Within WC, the Ta2WMn (110) surface in P4/mmm (6.6 Å film) is found to have a density of states within about 0.2 eV of the Fermi level of 1.049 states/eV per atom, a spin polarisation near the Fermi level of -4.81 % and a largest spin moment on one atom of 1.353 μB.
Within PET-OMat-S (machine-learned potential), a neutral nickel vacancy (site 2 of 4) in Ni4AuAgIn6 in P2/m (36-atom cell, from the pure elements) is found to have a formation energy of 0.7 eV.
Within HSEsol, vanadium substituting for titanium (site 4 of 4) in ordered Hf0.125Ti0.875N in C2/m (1 in 21) (remark: doubtful: the cells may differ in a second way, such as a distortion that only some of them made, so their differences needn't come from the stated change) is found to have a density of states within about 0.4 eV of the Fermi level of 0.303 states/eV per atom.
the Cu3Ti-type Cu3Sn (001) surface (4.8 Å film) was studied in PBEsol, where its work function equals 4.6 eV.
CaLa2Cu3 in P4/mmm was studied in rMS-RPBEl, where its density of states within about 0.4 eV of the Fermi level equals 0.812 states/eV per atom.
As measured, the (110) surface of InP (F-43m) has an ionisation energy of 5.69 eV ((110) face, photoelectric threshold). the ZB InP (110) surface (14.5 Å film) was studied in WC, where its ionization potential equals 5.1 eV.
ZrSnO4 in I-4m2 was studied in HSE12, where its calculated band gap equals 5.5 eV.
Hf5Ru4Zn in P4/mmm was studied in optB88-vdW, where its density of states within about 0.4 eV of the Fermi level equals 0.345 states/eV per atom.
Within r2SCAN, the BaMoF6 (11-20) surface in R-3m (3.7 Å film) is found to have a largest spin moment on one atom of 1.255 μB.
Within PBEsol, a neutral tantalum-on-cobalt antisite (next to 2 Co, 2 Ir, 6 Ru and 2 Ta) in TaRu3IrCo3 in P-4m2 (32-atom cell) is found to have a density of states within about 0.4 eV of the Fermi level of 1.148 states/eV per atom.
Germanium substituting for silicon in NiSiP2 in P3m1 (1 in 9) was studied in HSE06 (remark: doubtful: this method may have relaxed the cell to another structure than the given one), where its density of states within about 0.4 eV of the Fermi level equals 0.196 states/eV per atom.
Within PBEsol+DMFT, the K2MnHgCl6 (110) surface in P-1 (3.6 Å film) (remark: not the ground state) is found to have a largest lasting moment of a d shell in the paramagnet of 4.863 μB and a largest instantaneous moment of a d shell of 4.877 μB.
Within PET-OMAD-S (machine-learned potential), ordered Hf4Al1.5Ga0.5S in P1 (remark: doubtful: it relaxed to a cell whose proportions differ from the given one's by over 8%) is found to have a formation energy of -0.7 eV/atom.
Within r2SCAN+SOC, the Nb2W5 (0001) surface in R-3m (19.3 Å film) is found to have a calculated band gap of 0.0 eV.
Within MS-PBEl, the LiMoOsAl (110) surface in F-43m (8.5 Å film) is found to have a work function of 3.9 eV.
the Pd3Au2AgSn6 (100) surface in C2/m (6.6 Å film) was studied in r2SCAN, where its density of states within about 0.2 eV of the Fermi level equals 0.401 states/eV per atom.